First-principles data

evGW0 predicts that ReAlSi (P4/nmm) has a calculated band gap of 0.6 eV.
r²SCAN gives ScNbNi₃Pt₃ (P6₃/mmc, no. 194) a volume per atom of 14 A^3/atom.
HSE gives SrH₂ (P4/nmm, no. 129) a calculated direct gap Eg^dir of 4.79 eV, a crystal density of 3.27 g/cm^3 and a signed distance to the hull of all other phases (positive above) of 29 meV/atom. Experiment gives SrH2 (distorted PbCl2 type, Pnma) a density of 3.27 g/cm³.
r²SCAN predicts that Rb₃BaMgSn (P4/nmm, no. 129) has a volume per atom of 62 A^3/atom.
DD-r2SCANH with spin-orbit coupling gives HgAs₂O₆ (P-31m, no. 162) a calculated band gap of 3.4 eV.
r²SCAN predicts that the (011) Ho₂ScTaO₇ surface (Imma, no. 74) has a specific surface energy of 1.0 J/m².
Boltzmann equation in PET-OMat, on a structure that the potential relaxed and DFT didn't gives Sm₂AsPO₈ (Pc, no. 7) (temperature: 300) an off-diagonal share of the lattice thermal conductivity at 300 K in an MLIP-based BTE calculation of 21 %, a four-phonon scattering fraction for heat-carrying phonons at 300 K (BTE, MLIP) of 8 %, a Λ at κ_cum/κL = 0.5 (MLP-based phonon BTE, 300 K) of 12.5 nm, a lattice contribution to the a-axis thermal conductivity at 300 K (MLFF + BTE) of 1.62 W m⁻¹ K⁻¹, a MLIP-based phonon thermal conductivity in the b direction at 300 K from Boltzmann transport theory of 1.68 W m⁻¹ K⁻¹ and a c-axis κ_lat at 300 K from Boltzmann transport with a machine-learned force field of 1.81 W m⁻¹ K⁻¹.
DD-r2SCANH predicts that K2MgF4 (I4/mmm) has a calculated band gap of 12.8 eV.
r2SCAN+rVV10, for the best-conducting or the mean polarisation predicts that SrGaSi (P-6m2, no. 187) has a photon energy at which the interband ε2 reaches 1 for the best-conducting or the mean polarization of 0.78 eV and a lowest plasmon resonance energy (max-conductivity or avg. polarization) of 12.87 eV.
isotropic Eliashberg theory in r2SCAN predicts that ZrTaC₂ (R-3m, no. 166) has a superconducting transition temperature from isotropic Eliashberg theory of 4.2 K.
r2SCAN+rVV10, averaged at 300 K gives Pb₃SnS₃I₂ (P3m1, no. 156) an average effective mass of holes of 0.25 mₑ.
r2SCAN+rVV10 predicts that Ca₂SbI (R-3m, no. 166) has a low-frequency dielectric constant of 12.
HSE predicts that rhombohedral Cr₂S₃ has a calculated direct gap Eg^dir of 1.39 eV. As measured, Cr2S3 (R-3) has a band gap of 0.98 eV (powder, UV-Vis absorption).
r²SCAN predicts that NaSeO₂F (Cc, no. 9) has a net spin moment of 0.0 Bohr magnetons per atom.
LDA gives Ti₃Si (Pm-3n, no. 223) a crystal density of 4.89 g/cm^3 and a D(EF) of 1.42 per eV per atom.
PBEsol with the coupling to phonons predicts that TiTe (P4/nmm) has an electronic specific heat coefficient γ of 2.79 mJ/(mol K²).
r2SCAN, of the electrons alone, at long wavelengths gives Tl4Ta2Se11 (P-1) a birefringence magnitude of 0.139 and a real part of the refractive index of 2.972.
HSE06+D3 predicts that KTaTe2 (P-6m2) has a calculated direct gap Eg^dir of 1.29 eV, a crystal density of 7.66 g/cm^3 and a signed distance to the hull of all other phases (positive above) of 20 meV/atom.
r²SCAN predicts that IrGeAs₃ (P2₁, no. 4) has a volume per atom of 19 A^3/atom.
r²SCAN gives CaSmCuCoO6 (Cm) a formation energy per atom of -2.1 eV per atom.
r²SCAN predicts that AgIO₃ (Pnma, no. 62) has a net spin moment of 0.0 Bohr magnetons per atom.
r²SCAN gives SrRhAl₄Si₂ (P4/mmm, no. 123) a net spin moment of 0.0 Bohr magnetons per atom.
r²SCAN predicts that Na₃VSeS₃ (Cc, no. 9) has a formation energy per atom of -1.2 eV per atom.
r2SCAN with spin-orbit coupling gives Na₄HgBi₂ (R-3m, no. 166) an E_inv (r2SCAN, negative for inverted bands) of 0.15 eV.